Computed values

formula & symmetry & system & theory & remark & calculated VBM–CBM gap [eV] & lab value \\
\hline
cubic Ca6SnPbO2 & Fm-3m & - & r2SCAN0 & - & 1.15 & - \\
orthorhombic ordered Ge0.5Si0.5O2 & Pmn2_1 & (010) slab, 8.7 Å thick film & PBEsol & - & 3.20 & - \\
rock-salt LiCl & - & (001) slab, 10.3 Å thick film & HSE06 & - & 7.04 & bulk LiCl (Fm-3m): band gap 9.4 eV \\
tetragonal YPO4 & - & (110) slab, 4.9 Å thick film & PBEsol & - & 4.54 & bulk YPO4 (I41/amd): optical gap 8.55 eV (powder, 7 K, exciton peak in VUV luminescence excitation spectrum) \\
monoclinic ordered Sn0.5Ge0.5Se2 & C2/m & 2D sheet, layer number N = 1 & rVV10 & - & 0.15 & - \\
rhombohedral LaYAl2O6 & R32 & - & GW (G0W0@PBE) & - & 6.92 & - \\
corundum-type In2O3 & R-3c & - & B3LYP & - & 2.76 & optical gap 3.7 eV (corundum (α)) \\
tetragonal GeSc2Te4 & I-4m2 & (100) slab, 5.8 Å thick film & HSE06 & - & 1.31 & - \\
half-Heusler LiZnAs & F-43m & - & HSEsol & - & 1.53 & band gap 1.5 eV (direct) \\
trigonal GaBNP & P3m1 & - & GW (G0W0@PBE) & - & 1.38 & - \\
CuAu-type NaBi & - & (110) slab, 7.3 Å thick film & optB88-vdW & - & 0.00 & bulk NaBi (L1_0, P4/mmm): band gap 0 eV (a metal, no gap) \\
monoclinic AlB3N2P2 & P2_1/m & - & revPBE+D3 & - & 1.00 & - \\
rhombohedral Ga2NP & R3m & (11-20) slab, 3.5 Å thick film & r2SCAN & - & 2.75 & - \\
NbSiC2 & P63mc & (10-10) surface, 8.2 Å film & PBE & - & 0.00 & - \\
rhombohedral TaTiB2 & R-3m & - & PBE & - & 0.00 & - \\
CsKBr2 & R-3m & - & SCAN & - & 4.75 & - \\
omega-Ti & - & (11-20) slab, 11.4 Å thick film & r2SCAN & - & 0.00 & bulk Ti (hexagonal): band gap 0 eV (a metal, no gap) \\
tetragonal SrCaSbI & P4/mmm & - & HSE06+D4 & - & 0.23 & - \\
orthorhombic ordered ZnS0.8Se0.2 & Imm2 & - & r2SCAN & - & 2.39 & - \\
rhombohedral ordered ZnSe0.5Te0.5 & R3m & (11-20) slab, 4.2 Å thick film & PBE & - & 2.35 & bulk ZnSe0.5Te0.5 (alloy, F-43m): band gap 2.3 eV \\
monoclinic Zn6TeS2Se3 & C2 & (100) slab, 17.9 Å thick film & PBEsol & - & 1.52 & - \\
cubic AgSe & F-43m & - & PBEsol & - & 0.00 & - \\
AuScO2 & P63/mmc & (10-10) surface, 13.9 Å film & WC & - & 1.88 & - \\
triclinic PdPtSe2S2 & P-1 & - & HSEsol & doubtful: the step to a band edge, which was taken from another method's bands, may not hold here & 0.73 & - \\